First-principles data

LiSiBO4 (Pc) was studied in evGW0 from r2SCAN, where its lowest direct quasiparticle bandgap at the evGW₀ level equals 10.72 eV. MgAl2SiN4 (Pc) was studied in evGW0 from r2SCAN, where its lowest direct quasiparticle bandgap at the evGW₀ level equals 6.46 eV. Within evGW0 from r2SCAN, ordered Hg0.5Cd0.5S (I-42d) is found to have a lowest direct quasiparticle bandgap at the evGW₀ level of 1.37 eV. In experiments on As2O3 (P21/c), the band gap is 4.0 eV (monoclinic). Within evGW0 from r2SCAN, claudetite (As2O3) (P21/c) is found to have a lowest direct quasiparticle bandgap at the evGW₀ level of 6.48 eV. MgBeSiO4 (Pc) was studied in evGW0 from r2SCAN, where its lowest direct quasiparticle bandgap at the evGW₀ level equals 8.98 eV. InAl(BO3)2 (C2) was studied in evGW0 from r2SCAN, where its lowest direct quasiparticle bandgap at the evGW₀ level equals 5.74 eV. Experiment gives AlN (P63mc) a band gap of 6.2 eV (2H, 300 K). wurtzite AlN (P63mc) was studied in evGW0 from r2SCAN, where its lowest direct quasiparticle bandgap at the evGW₀ level equals 6.61 eV. Within evGW0 from r2SCAN, tetragonal TlInTe2 (I4/mcm) is found to have a lowest direct quasiparticle bandgap at the evGW₀ level of 1.47 eV. In experiments on SiC (3C, F-43m), the smallest direct gap is 6.0 eV (298 K). 8H-SiC (P63mc) was studied in evGW0 from r2SCAN, where its lowest direct quasiparticle bandgap at the evGW₀ level equals 4.31 eV. Measurements on MgAl2S4 (Pnma) find a band gap of 4.14 eV (single crystal, 300 K, optical energy gap). Within evGW0 from r2SCAN, MgAl2S4 (Pc) is found to have a lowest direct quasiparticle bandgap at the evGW₀ level of 6.03 eV.